Within PBEsol with the coupling to phonons, LaRh6Si4 (lanthanum rhodium silicide) in No. 187 is found to have a Sommerfeld coefficient γ of 10.37 mJ/(mol K²).
Within r2SCAN, Lu2S3 (lutetium sulfide) in No. 62 is found to have an electronic permittivity of 7.55.
Within HSE06, MoO3 (molybdenum oxide) in No. 107 is found to have a calculated least direct gap of 2.12 eV. In the lab, MoO3 (orthorhombic alpha-MoO3, Pnma) shows a smallest direct gap of 3.2 eV (nanostructure, diffuse reflectance spectroscopy).
Within r2SCAN+rVV10, SbTeI in C2/m is found to have a calculated least direct gap of 1.31 eV.
Within r2SCAN, DyTl intermetallic in No. 221 (remark: 4f moments left out) is found to have a net magnetic moment of 0.00 μB/atom.
Na3N6F in No. 71 was studied in HSE06, where its volume equals 13.5 Å³/atom.
Within r2SCAN, TaH (tantalum hydride) in No. 119 is found to have a net magnetic moment of 0.00 μB/atom.
CsCrBr3 in C2/c (element: Cr) was studied in PBEsol+U+V, where its mean U by linear response equals 5.60 eV, its mean V to the ligands by linear response equals 0.04 eV and its d share of the valence-band top by PBEsol+U+V equals 30 %.
perovskite CaCsH3 was studied in HSE06, where its calculated band gap equals 4.29 eV.
SiBr2Cl4 in No. 5 (gap: HSE06, wavelength: 366, thickness: 500) was studied in an independent-particle absorption spectrum (r2SCAN+rVV10, shifted to HSE06's gap), where its calculated height of the onset of absorption above the band gap equals 0.00 eV, its spread of the onset of absorption between polarisations equals 4.55 eV, its absorption coefficient at 366 nm equals 0.74 per μm and its limiting solar efficiency of a film 500 nm thick equals 21.4 %.
KBiSe2 (potassium bismuth selenide) in No. 166 was studied in r2SCAN, where its electronic permittivity by r2SCAN equals 8.17.
Ag2Te (silver telluride) in No. 14 was studied in HSE06, where its calculated band gap equals 0.74 eV. When Ag2Te (P21/c) is measured, the band gap is 0.01 eV.